Simulation summary

crystal & symmetry & measured & functional & volume per atom [Å³ per atom] \\
\hline
Mn$_{2}$Am$_{2}$O$_{7}$ & Fd$\bar{3}$m & - & r2SCAN+U & 11.8 \\
Na$_{2}$RuO$_{3}$ & C2/m & Na2RuO3 (C2/c): volume = 11.30 Å³/atom (diffraction) & r²SCAN & 11.1 \\
Sc$_{2}$BiAs & R$\bar{3}$m & - & r²SCAN & 23.6 \\
K$_{2}$Mn$_{2}$O$_{3}$ & P2$_{1}$/c & - & r2SCAN+U & 15.9 \\
LaRh$_{2}$Sn$_{4}$ & Pnma & - & r²SCAN & 21.8 \\
CaLa$_{6}$Co$_{3}$ & P2$_{1}$/m & - & r²SCAN & 31.3 \\
CaMnNiAs$_{2}$ & I$\bar{4}$m2 & - & r²SCAN & 18.1 \\
ScMg2Co & P4mm & - & r²SCAN & 19.1 \\
Ca$_{12}$MgAg$_{6}$ & Im$\bar{3}$ & - & r²SCAN & 31.8 \\
Pu$_{7}$GeBr$_{12}$ & R$\bar{3}$ & - & r2SCAN+U & 36.6 \\
MgPd$_{2}$ & C2/m & - & r²SCAN & 15.4 \\
Mg3In2Sn2 & C2/m & - & r²SCAN & 25.6 \\
Cs$_{2}$Pb$_{3}$ & C2/c & - & r²SCAN & 46.2 \\
Nb2Si & P-62m & - & r²SCAN & 16.5 \\
Na2BaCaCl6 & R3 & - & r2SCAN+rVV10 & 27.7 \\
C$_{13}$H$_{7}$Cl$_{2}$F$_{4}$Hg$_{2}$NO$_{2}$ & P2$_{1}$ & - & r2SCAN+rVV10 & 12.2 \\